DFT results

Task: estimate the GGA-PBEsol result for Co3PtPd8Ni4 in R3m, rhombohedral (under 8 GPa pressure).
Answer: unit cell dimension a 2.631 angstrom, cell length c 100.7 angstrom, crystallographic density Dx 12.04 g/cm³, average nearest-neighbor distance ⟨dNN⟩ 2.521 angstrom, smallest first-neighbour distance of palladium 2.539 angstrom and maximum distance from Pd to its first-shell neighbors 2.764 angstrom

Q: What does rigid-ion Morse (force field) give for Zr3GeO8 in I-42m, tetragonal (uniaxial [110] strain of +2%, laterally clamped)?
A: The E_strain is 5.051 meV atom⁻¹ and the uniaxial normal stress (compression negative) is 7.104 GPa.

Q: What does PET-OMAD-S (machine-learned potential) give for Pt2Al3 in P-3m1?
A: The V/N is 15.9 Å³ per atom.

Q: What does GFN1-xTB (tight binding) give for TaSi4C2Ge3 in R3m, rhombohedral?
A: The theoretical E_gap is 0.00 eV.

Task: estimate the GGA-PBEsol result for LaCo2GeSi in I4mm (-0.75% biaxial strain in the (110) plane).
Answer: theoretical E_gap 0.00 eV

Q: What does LAK give for Ga2NSb in P3m1, trigonal?
A: The mean density of states in a window of roughly ±0.2 eV centred on EF is 0.229 states/eV per atom.

Q: What does GGA-PBEsol give for CuAlTe2 in P3m1, trigonal (under 2 GPa pressure)?
A: The lowest q = 0 optical phonon frequency ν_opt (minus sign if imaginary) is 29.63 cm⁻¹.

Q: What does PBE+rVV10L give for Ga3B3N4P2 in P3m1, trigonal (remark: doubtful: it includes the strain energy of another functional's geometry)?
A: The ΔHf is 0.18 eV atom⁻¹.

Q: What does GGA-PBE give for KScHf2O6 in P4/mmm, tetragonal?
A: The theoretical min. direct gap is 2.113 eV.

Q: What does r²SCAN give for SnCuPF in P4/mmm, tetragonal?
A: The ΔHf is -0.73 eV atom⁻¹.

Q: What does rev-vdW-DF2 give for ZrPdSe4 in P2/m, monoclinic (under uniaxial strain of -2.4% in the [001] direction)?
A: The mean density of states in a window of roughly ±0.2 eV centred on EF is 0.327 states/eV per atom, the E_strain is 2.338 meV atom⁻¹ and the uniaxial normal stress (compression negative) is -1.233 GPa.

Task: estimate the GGA-PBE result for Ti3AlN in Pm-3m (+3% uniaxial strain along [110], other dimensions held).
Answer: lowest q = 0 optical phonon frequency ν_opt (minus sign if imaginary) 114.4 cm⁻¹

Q: What does GGA-PBE give for LaNi2Zn in P63/mmc, hexagonal (biaxial ε∥ = -1.5%, (10-10) plane)?
A: The cell length c is 16.24 angstrom, the crystallographic density Dx is 8.151 g/cm³, the average nearest-neighbor distance ⟨dNN⟩ is 2.627 angstrom, the smallest first-neighbour distance of nickel is 2.499 angstrom, the maximum distance from Ni to its first-shell neighbors is 2.672 angstrom and the lattice strain Δd/d0 of the (10-10) planes is 1.429 %.

Task: estimate the CHGNet 0.3.0+D3(BJ) (machine-learned potential) result for CdI2-type HfSe2 (biaxial ε∥ = -0.5%, (0001) plane).
Answer: E_strain 0.266 meV atom⁻¹ and avg. in-plane stress (+ = tension) -0.307 GPa

Q: What does GW (G0W0 from PBEsol) give for BN in P63/mmc (+3.6% biaxial strain in the (0001) plane)?
A: The theoretical min. direct gap is 4.884 eV.
Experiment gives BN (hexagonal layered, P63/mmc) a smallest direct gap of 6.36 eV (film, 300 K, photocurrent excitation spectroscopy).

Q: What does DFT-LDA give for monoclinic CoGe (biaxial ε∥ = +2.4%, (001) plane)?
A: The V/N is 12.9 Å³ per atom.